Computed values

Q: What does DFT-PBEsol give for a (100) slab of tetragonal NbNiSi (space group #129) (8.8-Å-thick slab)?
A: The work function is 4.43 eV.

Task: estimate the DFT-r2SCAN result for a (10-10) slab of trigonal Ag3Ca2Mg (space group #164) (4.3-Å-thick slab) (remark: doubtful).
Answer: work function 3.04 eV

Q: What does DFT-PBEsol give for the (110) surface of PtNiSb4 (space group P2/m) (9.5 Å film)?
A: The work function is 4.61 eV.

Q: What does DFT-r2SCAN give for a (10-10) slab of trigonal CSc2 (space group #164) (11.4-Å-thick slab)?
A: The work function is 2.85 eV.

Task: estimate the DFT-r2SCAN result for a (100) slab of orthorhombic Ag3In (space group #59) (4.7-Å-thick slab).
Answer: work function 4.16 eV

Task: estimate the DFT-HSE06 result for the (110) surface of Au4Ag3Al (space group P4/mmm) (6.3 Å film).
Answer: work function 4.55 eV

Task: estimate the DFT-r2SCAN result for a (100) slab of tetragonal AsB3N2 (space group #119) (8.5-Å-thick slab) (remark: doubtful).
Answer: work function 3.90 eV

Q: What does DFT (LDA) give for a (100) slab of orthorhombic BaGa2Si2 (space group #63) (8.5-Å-thick slab)?
A: The work function is 3.54 eV.

Q: What does DFT-PBEsol give for a (10-10) slab of hexagonal Ga3RuZr2 (space group #194) (13.5-Å-thick slab)?
A: The work function is 3.73 eV.

Q: What does DFT-r2SCAN give for substitutional As on the Ge site in a sheet of GeSbTe3 (25% As doping)?
A: The work function is 4.98 eV.

Task: estimate the DFT-r2SCAN result for a (001) slab of monoclinic NbSi4Ti (space group #12) (14.3-Å-thick slab).
Answer: work function 4.42 eV

Q: What does DFT-HSE06 give for a free-standing 2D crystal of orthorhombic AlGeTe3 (space group #36) (1 monolayer)?
A: The work function is 5.29 eV.

Task: estimate the AM05 result for the (10-10) surface of SrMgAg2Ga2 (space group P-3m1) (11.6 Å film).
Answer: work function 3.81 eV

Q: What does DFT-HSE06 give for a (110) slab of monoclinic Ag2Ca8Rh (space group #12) (10.0-Å-thick slab)?
A: The work function is 2.70 eV.

Q: What does DFT-HSE06 give for a (10-10) slab of hexagonal PtSiZr (space group #186) (10.9-Å-thick slab) (remark: doubtful: the cells may differ in a second way, such as a distortion that only some of them made, so their differences needn't come from the stated change)?
A: The work function is 4.67 eV.

Task: estimate the DFT-HSE06 result for a (11-20) slab of rhombohedral BaGe2Ni (space group #166) (14.2-Å-thick slab).
Answer: work function 3.13 eV

Q: What does HSE12s give for a (10-10) slab of hexagonal GaPd2Sc (space group #194) (11.1-Å-thick slab)?
A: The work function is 3.73 eV.

Task: estimate the r2SCAN+D3(BJ)-ATM result for a (110) slab of tetragonal AuGa2RhSr (space group #129) (4.4-Å-thick slab).
Answer: work function 3.87 eV

Q: What does DFT-PBEsol give for a film with its surfaces parallel to the (100) planes of Au2Zr (thickness ≈ 7 Å, Cu substituted for the outermost Au)?
A: The work function is 3.76 eV.

Task: estimate the DFT (LDA) result for a (101) slab of tetragonal GaPtZr4 (space group #124) (8.4-Å-thick slab).
Answer: work function 3.93 eV

Task: estimate the DFT-HSE06 result for the (10-10) surface of La3Rh2CuIn3 (space group P-62m) (6.5 Å film).
Answer: work function 2.67 eV

Task: estimate the OFR2 result for a (001) slab of monoclinic AuPd2 (space group #15) (9.2-Å-thick slab).
Answer: work function 5.29 eV

Q: What does rev-vdW-DF2 give for a free-standing 2D crystal of 1T'-Te2W (space group #11) (1 monolayer)?
A: The work function is 4.69 eV.
In the lab, Te2W (Pmn21) shows a work function of 4.9 eV ((001) face, laser ARPES).

Q: What does DFT-HSE06 give for In substituting for Hg in a sheet of HgI2 (1 in 8) (remark: doubtful: the k-mesh, or the interpolation on it, may be too coarse)?
A: The work function is 4.94 eV.

Task: estimate the r2SCAN+D3(BJ) result for a (110) slab of orthorhombic AgLa2Mg4Pt (space group #38) (5.8-Å-thick slab).
Answer: work function 3.43 eV

Task: estimate the DFT-HSE06 result for a (101) film of Mg5PdAg4 (about 13 Å thick ({510} on the underlying cubic axes), with Li for the outermost Ag).
Answer: work function 3.30 eV

Task: estimate the DFT-r2SCAN result for a (110) slab of tetragonal Co2PdPt (space group #123) (3.7-Å-thick slab).
Answer: work function 5.00 eV

Task: estimate the DFT-r2SCAN result for a (100) slab of tetragonal LaMg5Y2 (space group #139) (7.9-Å-thick slab).
Answer: work function 3.52 eV

Q: What does DFT (LDA) give for a (11-20) slab of rhombohedral InNTi2 (space group #166) (7.7-Å-thick slab)?
A: The work function is 3.51 eV.

Task: estimate the DFT-PBEsol result for a (11-20) slab of rhombohedral Cr2NRh (space group #160) (4.0-Å-thick slab).
Answer: work function 4.38 eV

Q: What does DFT-r2SCAN give for neutral Se on the Cu site in a sheet of Cu2Sb2Se5 (simulation box of 36 atoms) (remark: doubtful)?
A: The work function is 5.60 eV.

Task: estimate the HSEsol result for a film with its surfaces parallel to the (010) planes of Co2LaZn5 (slab thickness of about 7 Å, indexed in the ordered cell, Zn atoms nearest the surface replaced with Ga).
Answer: work function 4.07 eV